Ba2InSbTe5 [Pnma, no. 62] / r2SCANh / net moment: 0.0 μB per atom
Mg4Nb2O9 [P-3c1, no. 165] / r2SCAN meta-GGA / bulk modulus: 160 GPa
chalcopyrite LiGaTe2 [I-42d, no. 122] / HSE06 hybrid DFT / computed band gap: 2.5 eV [expt.: band gap = 2.31 eV (chalcopyrite)]
Li6CdCl8 [Fm-3m, no. 225] / r2SCAN+rVV10 / density: 2.67 g/cm³ / energy above competing phases: 11 meV/atom / cohesive energy: 3.41 eV/atom
Co8Ni3(401) surface [C2/m, no. 12] / r2SCAN meta-GGA / work function: 4.5 eV
Ag2ZnGeSe2S2 [C2, no. 5] / r2SCAN+rVV10 / energy of formation: -0.4 eV per atom
Sr2TmInSe5 [Cmc21] / r2SCAN+rVV10 (remark: 4f moments left out) / net moment: 0.0 μB per atom
antiperovskite Nd3PbN [Pm-3m], (210) surface / r2SCAN meta-GGA / work function: 2.9 eV
MgCu5 [R32], (11-20) surface / r2SCAN meta-GGA / surface energy: 1.4 J/m²
Ca7SnSb2O2(001) surface [I4mm, no. 107] / r2SCAN meta-GGA / surface energy: 0.6 J/m²
pyrochlore Mn2In2O7 / HSE06 hybrid DFT / volume: 10 Å³ per atom
HfPdAu2 [Pmmn, no. 59] / r2SCAN meta-GGA / energy of formation: -0.7 eV per atom
BaPd2Sb2 [I4/mmm, no. 139] / r2SCAN+rVV10 / net moment: 0.0 μB per atom
Ta3Al2Si4(13-1) surface [C2, no. 5] / the study of adsorption in HSE06 (starting from r2SCAN's structures) (remark: on one of two sides that nearly tie) / adsorption energy of H by HSE06: -0.687 eV
ErCu2ScTe4 [P2/m, no. 10] / r2SCAN+rVV10 / density: 6.67 g/cm³ / energy above competing phases: 29 meV/atom
SrCu4P3 [P4/mmm] / r2SCAN meta-GGA / elongation of the equilibrium shape: 1 / flatness of the equilibrium shape: 1.37 / share of the equilibrium shape on its main form of face: 70 % / mean surface energy of the equilibrium shape: 0.67 J/m² / formation energy of a 5 nm particle: -0.369 eV per atom / sphericity of the equilibrium shape: 0.90
MnIr2 [Cmmm, no. 65] / r2SCAN meta-GGA / computed band gap: 0.0 eV
ZrGa26As27 [F-43m, no. 216] / HSE06 hybrid DFT / computed band gap: 0.0 eV
α-quartz GeO2 [P3121, no. 152], NM calculation / r2SCAN meta-GGA / computed least direct gap: 4.28 eV [expt.: GeO2 (hexagonal, quartz type, P3121): band gap = 6.6 eV]
Sc4O4Te3 [Amm2, no. 38] / r2SCAN+rVV10 / computed band gap: 0.0 eV
NdFe2Si2 [I4/mmm, no. 139] / r2SCAN meta-GGA / density: 6.29 g/cm³ / energy above competing phases: -1 meV/atom / states at Fermi level: 0.28 per eV per atom
CeTmRu(001) surface [Pnma, no. 62] / r2SCAN meta-GGA / work function: 2.7 eV
hexagonal CrSi2 / r2SCAN+rVV10 / volume: 12 Å³ per atom [expt.: volume = 12.02 Å³/atom (diffraction)]
Y2Ge2O7 [C2/m] / HSE06 hybrid DFT / computed band gap: 5.9 eV